Computed values

In3NPAs (P3m1) / MACE-MPA-0 (machine-learned potential) (remark: without LO-TO splitting) / maximum zone-center phonon frequency (no LO-TO splitting): 501 cm⁻¹
β-gallium monoselenide (P63/mmc), ultrathin sheet, 2-layer / r2SCAN+D3(BJ) / electron affinity χ: 3.65 eV; vs observed: GaSe (phase not stated): electron affinity 3.35 eV
ordered MoSe1.5Te0.5 (Pmc21), ultrathin sheet, 1-layer-thick film / HSE06@PBE / calculated band-gap energy: 1.84 eV; vs observed: MoSe1.5Te0.5 (alloy, P63/mmc): optical gap 1.42 eV (1 layer, photoluminescence peak)
ordered Ge0.625Si0.375 (P3m1), Ga substitutional on Ge (site 2 of 5), x_Ga = 20% / LDA / calculated energy of the lowest unoccupied state relative to the highest occupied state: 0.000 eV
4H-stannic sulfide (P63mc) / GGA-PBE (remark: doubtful: it includes the strain energy of another functional's geometry) / ΔEf: -0.38 eV atom⁻¹; vs observed: SnS2 (berndtite, P-3m1): formation enthalpy -40 kcal/mol, or -0.578 eV/atom
nickel trialuminide (R-3m) / PET-OMat-S (machine-learned potential) / ΔEf: -0.24 eV atom⁻¹; vs observed: NiAl3 (ε, Pnma): formation enthalpy -152 kJ/mol (298 K)
Al6P3As2Sb (P3m1), Si substitutional on As (site 2 of 2), x_Si = 25% / GGA-PBEsol / calculated energy of the lowest unoccupied state relative to the highest occupied state: 0.000 eV
dinickel boride(101) surface (I4/mcm), 8.0 Å thin film / GGA-PBE (remark: doubtful: it includes the strain energy of another functional's geometry) / surface energy σ: 2.21 J m-2